Calculated properties

At the HSE06 level, CdHgZn₂Te₄ [R3m] shows a calculated largest spacing between adjacent energy levels near the Fermi level of 1.058 eV and a calculated occupied-unoccupied gap of 1.058 eV.
According to MS0, aluminum on the boron site (Al_B) (site 6 of 6) in B₆As₅Sb [Pm] (1 in 24) has a calculated largest spacing between adjacent energy levels near the Fermi level of 1.338 eV and a calculated occupied-unoccupied gap of 1.338 eV.
At the HSE06 level, arsenic on the nitrogen site (As_N) (next to 1 Al, 1 Ge and 2 Mg) in MgAl₂GeN₄ [Pm] (1 in 16) shows a calculated largest spacing between adjacent energy levels near the Fermi level of 1.870 eV and a calculated occupied-unoccupied gap of 1.870 eV.
At the vdW-DF3-opt2 level, Rb2CaCl2I2 [I4/mmm] shows a calculated largest spacing between adjacent energy levels near the Fermi level of 3.929 eV and a calculated occupied-unoccupied gap of 3.929 eV.
According to r2SCAN, a neutral missing silver atom (V_Ag) (next to 7 Ag and 3 Se) in CsAg₃Se₂ [C2/m] (36-atom cell) has a calculated largest spacing between adjacent energy levels near the Fermi level of 0.646 eV and a calculated occupied-unoccupied gap of 0.000 eV.
At the r²SCANh level, a neutral S vacancy in BaAg2GeS4 [I222] (32-atom cell) shows a calculated largest spacing between adjacent energy levels near the Fermi level of 2.003 eV and a calculated occupied-unoccupied gap of 2.003 eV. Experiment gives undoped BaAg2GeS4 (tetragonal, I-42m) a band gap of 2.02 eV.
At the HSE06 level, chalcostibite CuSbS₂ [Pnma] shows a calculated largest spacing between adjacent energy levels near the Fermi level of 1.599 eV and a calculated occupied-unoccupied gap of 1.599 eV. In experiments on it, the optical gap is 1.5 eV (surface oxidised to antimony oxide, optical measurements).
At the HSE06 level, Ti substituting for Pb in α-PbO [P4/nmm] (1 in 16) shows a calculated largest spacing between adjacent energy levels near the Fermi level of 1.743 eV and a calculated occupied-unoccupied gap of 0.289 eV. In experiments on undoped PbO (litharge (α, tetragonal), P4/nmm), the band gap is 1.9 eV.
According to OFR2, Bi substituting for Te (site 1 of 2) in Ge6S3SeTe2 [P1] (1 in 4) has a calculated largest spacing between adjacent energy levels near the Fermi level of 0.271 eV and a calculated occupied-unoccupied gap of 0.000 eV.
At the HSE06 level, Cu substituting for Mg (4-fold site) in Mg2Ge3O8 [P63mc] (1 in 4) (remark: doubtful) shows a calculated largest spacing between adjacent energy levels near the Fermi level of 2.791 eV.
According to HSE06, antimony on the tin site (Sb_Sn) in Pb₄SnS₄Se [C2] (1 in 5) (remark: doubtful: the cells may differ in a second way, such as a distortion that only some of them made, so their differences needn't come from the stated change) has a calculated largest spacing between adjacent energy levels near the Fermi level of 0.745 eV.
At the HSE06 level, lead on the tin site (Pb_Sn) in Ca₆Sn₂O [Fm3̄m] (1 in 8) shows a calculated largest spacing between adjacent energy levels near the Fermi level of 0.677 eV and a calculated occupied-unoccupied gap of 0.677 eV.
According to LDA, Cd substituting for Zn (site 1 of 2) in β-ZnP2 [P21/c] (1 in 8) has a calculated largest spacing between adjacent energy levels near the Fermi level of 0.499 eV and a calculated occupied-unoccupied gap of 0.499 eV. As measured, undoped ZnP2 (P21/c) has a band gap of 1.6 eV (a direct gap, at an unstated temperature, from exciton absorption spectra).
At the HSE06 level, a neutral missing strontium atom (V_Sr) in SrCuF₄ [I4/mcm] (24-atom cell) (remark: doubtful) shows a calculated largest spacing between adjacent energy levels near the Fermi level of 4.340 eV.
According to HSE06, vanadium on the zinc site in cubic ZnTe (12.5% V) (remark: doubtful) has a calculated largest spacing between adjacent energy levels near the Fermi level of 0.754 eV and a calculated occupied-unoccupied gap of 0.754 eV. Experiment gives undoped ZnTe (F-43m) a band gap of 2.26 eV (bulk).
According to HSE06, a neutral missing sulfur atom (V_S) (site 2 of 4) in HgZn₄S₄Se [Cm] (30-atom cell) has a calculated largest spacing between adjacent energy levels near the Fermi level of 1.794 eV and a calculated occupied-unoccupied gap of 1.794 eV.